Compound & Symmetry & expt. & Theory & Result \\
\hline
cubic CdS & F-43m & CdS (hexagonal, P63mc): bulk modulus 59 GPa (polycrystal, 293 K) & r²SCAN+D4 & B$_0$ 62 GPa \\
cotunnite (PbCl$_2$) & - & a = 7.605 Å (compiled crystal data, on the paper's own axes) & rev-vdW-DF2 & lattice parameter a 7.599 Å; lattice constant b 4.536 Å; c 9.115 Å \\